With GGA-PBEsol, we obtain for a neutral V_Ta center in tetragonal tantalum carbide (I4/mmm) (under -1.6% of biaxial strain in the (001) plane, 32-atom cell) a density of electronic states g(E) within roughly 0.4 eV on either side of the Fermi level of 0.308 states/eV per atom.

With BLYP, we obtain for a neutral Oᵢ center in tetragonal Ge₃InLa₂Pd₄ (P-4m2) (30-atom cell) a density of electronic states g(E) within roughly 0.4 eV on either side of the Fermi level of 0.521 states/eV per atom.

With DFT-LDA, we obtain for In substituting for Al (site 2 of 2) in LaIrAl2 (R3m) (1 in 16) a density of electronic states g(E) within roughly 0.4 eV on either side of the Fermi level of 0.700 states/eV per atom.

Calculations on orthorhombic CuPd₃Zn (001) (Cmcm) (6.1 Å film) with HISS yield a work function of 4.82 eV.

With HSE06 hybrid DFT, we obtain for the (001) surface of Cu4MnTe4 (I-42m) (11.8 Å film) a work function of 4.82 eV.

Calculations on LaCuSO (R3m) with GGA-PBEsol yield an average volume per atom of 22.0 Å^3/atom. When LaCuSO (P4/nmm) is measured, the volume is 17.00 Å³/atom (diffraction).

With rVV10, we obtain for monoclinic CdI₆Sn₂ (C2/m) a bulk modulus of 18 GPa.

With HSE06 hybrid DFT, we obtain for tetragonal ScZn₅Zr₂ (I4/mmm) (remark: doubtful: it includes the strain energy of another functional's geometry) a formation energy from the elements of -0.29 eV atom⁻¹.

Calculations on rhombohedral FeNi₆ (R-3) with r2SCAN+rVV10 (remark: doubtful: it includes the strain energy of another functional's geometry) yield a formation energy from the elements of -0.05 eV atom⁻¹.

With HSE06 hybrid DFT, we obtain for tetragonal La₂PSb₂Sc₂ (100) (I4/mmm) (7.2 Å film) (remark: doubtful: it includes the strain energy of another functional's geometry) a γ_surf of 0.83 J/m^2.

Calculations on rhombohedral Cl₆InKTiTl (R3) with HSE06 hybrid DFT yield a formation energy from the elements of -1.58 eV atom⁻¹.

With MS1, we obtain for a Nb_Rh center in tetragonal RhSn₂ (I4/mcm) (1 in 8) (remark: doubtful: it includes the strain energy of another functional's geometry) an energy of substitution of 1.30 eV.

With r2SCAN+SOC, we obtain for Mg3RuZn8 (P3m1) a density of electronic states g(E) within roughly 0.4 eV on either side of the Fermi level of 0.235 states/eV per atom.

With BEEF-vdW, we obtain for a neutral Heᵢ center in hexagonal Ni₇Ti (P-6m2) (24-atom cell) a density of electronic states g(E) within roughly 0.4 eV on either side of the Fermi level of 1.369 states/eV per atom, a spin polarisation of the electronic states near the Fermi level of -14.32 %, a net spin magnetic moment per cell of 2.397 μB and a largest single-site spin moment (m_max) of 0.226 μB.

With GGA-PBEsol, we obtain for a neutral V_Co center (next to 11 Co and 1 Rh) in tetragonal Co₈Rh (I4/mmm) (27-atom cell) a mean outward displacement of first-shell atoms from the defect site of -0.004 angstrom and a maximum host-atom displacement of 0.108 angstrom.

With r2SCAN meta-GGA, we obtain for TiVMo2N4 (P2/m) a density of electronic states g(E) within roughly 0.4 eV on either side of the Fermi level of 0.414 states/eV per atom.

Calculations on tetragonal AlBN₂ (100) (P-4m2) (12.6 Å film) with GGA-PBEsol yield an electron affinity of 3.46 eV.

With optPBE-vdW, we obtain for a Sn_Ti center (16-fold site) in cubic Cu₂OTi₄ (Fd-3m) (1 in 16) a density of electronic states g(E) within roughly 0.4 eV on either side of the Fermi level of 0.820 states/eV per atom, a net spin magnetic moment per cell of 0.001 μB and a largest single-site spin moment (m_max) of 0.001 μB.

With r2SCAN+SOC, we obtain for monoclinic BBr₃Cl₂Sc₄ (010) (C2/m) (3.6 Å film) an electron affinity of 2.72 eV.

Calculations on hexagonal Dy₃In₅Pd (P-62m) with GGA-PBEsol yield a mass density of 9.065 g/cc, an average nearest-neighbor distance of 2.911 angstrom and an average bond length from Dy to its 11 closest atoms of 3.305 angstrom.

With GGA-PBEsol, we obtain for a neutral Au_Ni center in cubic AuNi₄S₈ (F-43m) (26-atom cell, from the pure elements) a formation energy E_f of 1.78 eV.

Calculations on ScFeIrRh (F-43m) with PET-OMat-S (machine-learned potential) yield an average volume per atom of 15.3 Å^3/atom.

With DFT-LDA, we obtain for monoclinic FeNi₃P₂ (110) (C2/c) (13.5 Å film) (remark: doubtful: it includes the strain energy of another functional's geometry) a γ_surf of 1.80 J/m^2.

Calculations on a (001) surface slab of CuNiTe (about 12 Å thick (on the ordered crystal's own axes), with Fe for the outermost Cu) with GGA-PBEsol yield a total magnetic moment per atom of 0.57 Bohr magnetons per atom.

With PET-OMAD-S (machine-learned potential), we obtain for cubic AlRhRuTi (F-43m) an average volume per atom of 13.6 Å^3/atom.

Calculations on a neutral N vacancy (site 3 of 6) in In7N6As (P1) (28-atom cell) with GGA-PBEsol yield a density of electronic states g(E) within roughly 0.4 eV on either side of the Fermi level of 0.146 states/eV per atom.

With RS-DDH, we obtain for cubic AlCl₆Cs₂Li (Fm-3m) a theoretical max. energy gap near EF of 6.662 eV and a theoretical energy gap between occupied and unoccupied states of 6.662 eV.

With PET-OMAD-S (machine-learned potential), we obtain for orthorhombic Ag₂BiK₄Sb (Amm2) a bulk modulus of 17 GPa.

With vdW-DF3-opt2, we obtain for trigonal Ag₃Al₂GaS₆ (P31m) a GH of 29.46 GPa, an E_VRH of 78.47 GPa, a maximum zone-centre vibrational frequency of the computational cell of 409.9 1/cm, a Voigt-Reuss-Hill Poisson ratio ν_VRH of 0.332, a polycrystalline longitudinal elastic wave velocity vl of 4.948 km/s and a polycrystalline shear wave velocity of 2.482 km/s.

With GGA-PBEsol, we obtain for hexagonal In₃Mg₂Ni₃ (P6₃/mcm) a density of electronic states g(E) within roughly 0.4 eV on either side of the Fermi level of 0.375 states/eV per atom.

Calculations on the (001) surface of AgSn4Sb5 (I4/mmm) (15.0 Å film) with HSE06 hybrid DFT (remark: doubtful) yield a work function of 4.37 eV.

With GGA-PBEsol, we obtain for a (100) surface slab of CN₂Sc₆ (about 14 Å thick (on the ordered crystal's own axes), with Ga for the outermost Sc) a density of electronic states g(E) within roughly 0.2 eV on either side of the Fermi level of 0.434 states/eV per atom.